- Ca2MgNi2 (space group Immm): PET-OMat-S (machine-learned potential) lowest zone-center optical phonon frequency (negative if imaginary) 128.3 cm-1
- Be2SnGeP4 (space group I-4), -0.5% equibiaxial strain in (001): DD-RSH-CAM computed direct band gap 1.818 eV
- 2H-CuAlO2 (space group P63/mmc), -3% uniaxial strain along [1-100]: DFT (PBEsol) lowest zone-center optical phonon frequency (negative if imaginary) 74.93 cm-1, directionally averaged lattice thermal conductivity κL at 300 K 67.85 W/(m K), in-plane (⊥ c) lattice thermal conductivity at 300 K 60.88 W/(m K), lattice contribution to the c-axis thermal conductivity at 300 K 81.81 W/(m K), κl,avg (300 K, no isotope scattering) 68.88 W/(m K) [experimental value: unstrained CuAlO2 (delafossite, R-3m): thermal conductivity = 3.5 W/(m K) (298 K), thermal conductivity = 3.5 W/(m K) (298 K, bulk material)]
- LaCuS2 (space group Pmma): MACE-MPA-0 (machine-learned potential) E_form -1.33 eV atom⁻¹
- Na4InI5 (space group Immm), on the lattice of Na4AgI5: DFT (PBEsol) (remark: without LO-TO splitting) top zone-centre optical mode 174 cm-1
- KRbMg3GeP4 (space group P2), under uniaxial strain of +2.4% in the [001] direction, other dimensions fixed: PET-MAD-S 1.6+D3(BJ) (machine-learned potential) lowest zone-center optical phonon frequency (negative if imaginary) 57.15 cm-1
- NaAg3HfS4 (space group P-43m): DFT (PBEsol) static dielectric constant 7.1
- LiCo2P2 (space group I4/mmm): hybrid DFT (HSE06) E_form -0.50 eV atom⁻¹
- InAl4SbAs4 (space group R3m), -0.5% equibiaxial strain in (11-20): DFT (PBEsol) elastic strain energy 0.509 meV per atom, mean in-plane stress σ∥ (positive = tensile) -0.652 GPa
- BaSr2Cd (space group I4/mmm): DFT (r2SCAN) density of states within about 0.2 eV of the Fermi energy 0.974 states/eV per atom
- In4AlSb5 (space group I-4m2): PET-OMat-S+D3(BJ) (machine-learned potential) (remark: without LO-TO splitting) top zone-centre optical mode 303 cm-1
- HgMn3STe3 (space group Amm2): PBEsol+SOC (remark: not the ground state) largest local spin magnetic moment μ_spin 4.276 μB, maximum on-site orbital magnetic moment (absolute value) 0.027 μB
- Pd3AgAuSn (space group Pm): hybrid DFT (HSE06) volume 16.6 Å^3/atom
- BaAsPN4 (space group Cc): DFT (PBEsol) lowest zone-center optical phonon frequency (negative if imaginary) 85.68 cm-1, ⟨ε∞⟩ 5.174, zero-frequency electronic refractive index (directional average) 2.275
- Sr2PtO4 (space group Cmmm): r2SCAN+D3(BJ) volume 16.6 Å^3/atom
- BaSr2NiO4 (space group C2/c): PET-OMat-S (machine-learned potential) bulk modulus K 76 GPa
- MgZnCdBeSe4 (space group I-4): MACE-MPA-0 (machine-learned potential) (remark: without LO-TO splitting) top zone-centre optical mode 449 cm-1
- TiVRu2Si4 (space group P4/mmm): PET-OMat-S (machine-learned potential) E_form -0.41 eV atom⁻¹
- TiTaCuC (space group R3m): DFT (r2SCAN) volume 13.4 Å^3/atom
- LiYCl4 (space group C2/m), +2% uniaxial strain along [010], other dimensions held: r2SCAN+D3(BJ) (remark: without LO-TO splitting) top zone-centre optical mode 308 cm-1
- Si (space group Ia-3): DFT (PBEsol) volume 18.0 Å^3/atom [experimental value: volume = 18.26 Å³/atom (diffraction)]
- RuGa2 (space group Fddd): rev-vdW-DF2 lowest zone-center optical phonon frequency (negative if imaginary) 82.72 cm-1
- InGaAl4Te6 (space group Cm): HSE06+D3(BJ) hole effective mass mh* harmonically averaged over directions 0.529 mₑ, VRH shear modulus G 16.02 GPa, Hill Young's modulus EH 40.31 GPa, highest Γ-point phonon frequency of the simulation cell 433.9 cm-1, ΔH_mix relative to GaAl2Te3 (C2/m) and InAl2Te3 (C2/m) 3.256 meV per atom, νH 0.258
- Rb2Cu2SSe (space group Amm2): DFT (PBEsol) lowest zone-center optical phonon frequency (negative if imaginary) 30.81 cm-1, ⟨ε∞⟩ 4.543, zero-frequency electronic refractive index (directional average) 2.131